Q: What does DFT-PBE give for tetragonal Pt1 Rh1 (P4/mmm, no. 123)?
A: The lattice parameter a is 2.762 Å, the c-axis length is 3.888 Å, the density is 16.68 g cm⁻³, the ⟨dNN⟩ is 2.756 Å and the shortest nearest-neighbor distance is 2.756 Å.

Q: What does DFT-PBE give for Sn replacing As in tetragonal As2 Co1 Li2 Mn1 (P-4m2, no. 115) (Sn doping level: 25%) (remark: doubtful)?
A: The D(E) averaged from about 0.4 eV below to about 0.4 eV above EF is 0.519 states/eV per atom, the spin polarization ratio near the Fermi energy is -4.94 %, the total magnetization of the cell is 3.485 μ_B and the maximum local spin moment is 2.579 μ_B.

Q: What does WC give for monoclinic In1 N4 Sb1 Sr2 (C2/m, no. 12) (remark: doubtful: it includes the strain energy of another functional's geometry)?
A: The ΔHf is -0.5 eV atom⁻¹.

Q: What does HSE06@PBE give for BaCd2P2 (P-3m1)?
A: The calculated min. direct gap is 1.395 eV.
Measurements on it find a band gap of 1.46 eV (powder, photoluminescence).

Q: What does DFT-PBEsol give for a neutral Ga vacancy (site 2 of 2) in orthorhombic ordered Ga0.75Al0.25As (Pmm2, no. 25) (vs. pure elements, 32 atoms/cell)?
A: The E_f is 3.5 eV.

Task: estimate the DFT-PBEsol result for a neutral As vacancy in rhombohedral Al1 As1 Ga3 P3 (R3m, no. 160) (vs. pure elements, 32 atoms/cell).
Answer: E_f 3.0 eV

Task: estimate the MACE-MPA-0+D3(BJ) (machine-learned potential) result for rhombohedral Na2 Nb1 O6 Ta1 (R3, no. 146).
Answer: mean atomic volume 13 A^3/atom

Task: estimate the DFT-PBEsol result for tetragonal ordered GaAs0.2Sb0.8 (I-4, no. 82) (remark: doubtful: the gap is so narrow that the bands may be crossed or inverted).
Answer: calculated Eg 0.1 eV
In experiments on GaAs0.2Sb0.8 (alloy, F-43m), the band gap is 0.68 eV (polycrystal, 300 K, optical).